crystal, symmetry, case, functional, remark, calculated band gap [eV], lab value
CaLa2P(11-20) slab, R-3m, 4.0 Å thin film, vdW-DF-C09, -, 0.0, -
Cu2C2N2TeS, Pm, -, r2SCANh, -, 2.5, -
MoVS3Se, Cm, "isolated sheet, 1L nanosheet", HSEsol, -, 0.0, -
HfSeTe, C2/m, "isolated sheet, number of layers: 3", rVV10, -, 0.0, -
In2PSb, -, "(110) film, about 9 Å thick, with N for the outermost P", PBEsol+D3, -, 0.5, -
NbNi2, P63/mmc, "(10-10) surface, 8.2 Å film", HSE06 hybrid DFT, -, 0.0, -
La6CSb2, -, "(111)-oriented film, about 12 Å thick, orientation given in the ordered crystal's axes, with yttrium in place of the outermost lanthanum", HSE12s, -, 0.0, -
In2Ga3P5(1 0 0) slab, I-4m2, 7.9 Å thin film, HSE06 hybrid DFT, -, 1.8, "Ga0.6In0.4P (alloy, F-43m): optical gap = 1.85 eV (continuous film 3-3.5 nm thick on GaP(111), made by In ion implantation and annealing, optical absorption edge extrapolation)"
RbLiCd3O4(0 1 0) slab, Cm, 5.5 Å thin film, DFT (PBEsol), -, 0.9, -
KFeMo2O8(10-10) slab, P-3m1, 4.9 Å thin film, HSE06 hybrid DFT, doubtful: the cell's symmetry or starting geometry may have kept it from a lower structure, 2.2, -
post-perovskite calcium iridate(1 1 0) slab, -, 12.1 Å thin film, HSE06 hybrid DFT, doubtful, 0.7, "bulk CaIrO3 (post-perovskite, Cmcm): band gap = 0.34 eV (resistivity)"
AgInTe2, Pna21, -, HSE06 hybrid DFT, -, 1.1, AgInTe2 (I-42d): band gap = 1.04 eV
TiIrPt, P63/mmc, -, HSE03+SOC, -, 0.0, -
MgCuHfO4, Imma, -, HSE06 hybrid DFT, doubtful, 2.5, -
CrTiHfN3(11-20) slab, P3m1, 9.2 Å thin film, r2SCAN meta-GGA, not the ground state, 0.0, -
MgBe2P2(11-20) slab, P-3m1, 9.1 Å thin film, LAK, -, 1.3, -
In3Ga2PAs4(0 1 0) slab, Cm, 8.3 Å thin film, HSE06 hybrid DFT, -, 1.7, -
TiVMoCo, F-43m, "(110) surface, 8.4 Å film", DFT-LDA, -, 0.0, -
InAl3PAs3(11-20) slab, P3m1, 10.1 Å thin film, HSE06 hybrid DFT, -, 2.0, -
Pb5S3Se2, C2/m, -, HSEsol+SOC, -, 0.2, -
LuNiAl2(0 0 1) slab, Cmcm, 6.8 Å thin film, HSE06 hybrid DFT, -, 0.0, -
Au4AgSn(0 1 0) slab, C2/m, 13.2 Å thin film, HSE06 hybrid DFT, -, 0.0, -
Rb2MoO2S2, C2/c, "(001) surface, 8.4 Å film", HSE06 hybrid DFT, -, 3.5, -
BaSr2Lu4O9, R3, -, HSE06 hybrid DFT, -, 5.1, -
CaMg5La4, P4/mmm, -, HSE03, -, 0.0, -
Mg2Zr2PdPt3, Imm2, -, DFT (PBEsol), -, 0.0, -
BaSrIrGa(11-20) slab, R3m, 6.5 Å thin film, r2SCAN meta-GGA, -, 0.0, -
Sc3Ga, -, "(10-10)-oriented film, ca. 11 Å thick, outermost scandium exchanged for magnesium", DFT (PBEsol), -, 0.0, -
In4Ga2Te3Se3, Cm, -, HISS, -, 1.2, -
Cd2P3I, C2/c, -, HSEsol, -, 1.7, band gap = 1.74 eV (powder)
Ti3V, -, "(110)-oriented film, ca. 11 Å thick, outermost titanium exchanged for zirconium", HSE06 hybrid DFT, -, 0.0, -
GdScSi, I4/mmm, -, PBEsol+SOC, -, 0.0, -